GFN1-xTB (tight binding) run on hexagonal close-packed Ru finished: average volume per atom = 14.1 Å^3/atom [experiment: volume 13.57 Å³/atom (diffraction)]
PBEsol run on Al3 Cu1 Ga1 In1 O8 [R3m], (0001) in-plane biaxial strain of -0.5% finished: lowest zone-center optical phonon frequency (negative if imaginary) = 83.56 cm-1
r2SCAN+rVV10 run on Ag1 B1 Se2 [I-42d] finished: calculated E_gap = 2.06 eV
r2SCAN run on ordered Nb0.5Ta0.5B [Pmc2_1] finished: room-temperature resistivity = 12.1 μΩ cm
mBEEF run on Al7 As1 P2 Sb4 [R3m], at the lattice parameters of Ga7P2AsSb4 finished: calculated min. direct gap = 0.946 eV
MACE-MPA-0 (machine-learned potential) run on N1 Ti3 [R-3c] finished: lowest zone-center optical phonon frequency (negative if imaginary) = 131.7 cm-1
r2SCAN run on In1 Ni3 [P6_3/mmc], (11-20) in-plane biaxial strain of +3% finished: out-of-plane strain normal to (11-20) = -2.432 %
r2SCAN run on Hf4SiC2S [P-6m2] finished: ΔHf = -1.19 eV atom⁻¹
r2SCAN+D3(BJ)-ATM run on Al1 O4 P1 [P2_1], (001)-plane biaxial strain: +2.4%, cell clamped out of plane finished: calculated min. direct gap = 6.278 eV
PBEsol run on In2 Ni1 Y1 [Cmcm] finished: ΔHf = -0.51 eV atom⁻¹
r2SCAN+rVV10 run on ordered Sn0.25Si0.75 [Pmmn] finished: average volume per atom = 23.2 Å^3/atom
r2SCAN run on In1 Pt3 [I4/mmm] finished: lowest zone-center optical phonon frequency (negative if imaginary) = 74.83 cm-1
r2SCAN run on Ag1 Cd2 Pt1 [Pmmm] finished: average volume per atom = 17.8 Å^3/atom
PBEsol+SOC run on TaNb2Cr2Mo [Cmmm] finished: calculated E_gap = 0.00 eV
r2SCAN run on Ag1 Se3 Ta1 [Cmcm] finished: density of states N(E) averaged over approximately EF ± 0.2 eV = 0.040 states/eV per atom
mBJ run on Cd1 S2 Te1 Zn2 [P3m1] finished: calculated min. direct gap = 1.548 eV
r2SCAN+D3(BJ) run on Cu2 Hf1 Mg1 Te4 [I-42m], (001) in-plane biaxial strain of -3% (remark: doubtful) finished: static dielectric constant ε0 = 10.9
PBEsol run on K1 O1 [C2/m] finished: static dielectric constant ε0 = 5.9
r2SCAN run on Mo2N [Pnnm] finished: ρ_calc = 9.395 g/cm³, ⟨dNN⟩ = 2.024 Å, length of lattice vector a = 4.836 Å, lattice parameter b = 5.184 Å, cell length c = 2.904 Å, Mo-site bond length averaged over the 3 nearest neighbours = 2.103 Å [experiment: Mo2N (phase not stated): density 9.46 g/cm³]
r2SCAN run on LiCdPS4 [I-4], on the lattice of LiCdPSe4 finished: lowest zone-center optical phonon frequency (negative if imaginary) = 65.12 cm-1, mean electronic dielectric constant ε∞ = 4.034, direction-averaged n(0) = 2.008, Δn (ne − no) = 0.048
HSE06 run on MnAl2 [P4/mmm] finished: density of states N(E) averaged over approximately EF ± 0.2 eV = 0.334 states/eV per atom, spin polarization around the Fermi energy = -14.95 %, highest spin moment of any atom = 3.562 μ_B
r2SCAN+rVV10 run on Au1 Ga2 La3 [P4/mmm], (001)-plane biaxial strain: -2.25%, cell clamped out of plane finished: density of states N(E) averaged over approximately EF ± 0.2 eV = 0.825 states/eV per atom, energy relative to the unstrained structure = 10.77 meV atom⁻¹, average of the two in-plane principal stresses (tension taken as positive) = -3.028 GPa
PBEsol run on Ge2 In3 Rh1 Zr3 [P-62m] (remark: doubtful: the cell is unstable against strain in DFT) finished: C11 = 125.4 GPa, C12 = 146.7 GPa, C13 = 103.5 GPa, C33 = 168.3 GPa, C44 = 52.36 GPa
r2SCAN run on gamma-MgAgSb finished: λ = 0.183, electron mean free path λ (300 K) = 16.07 nm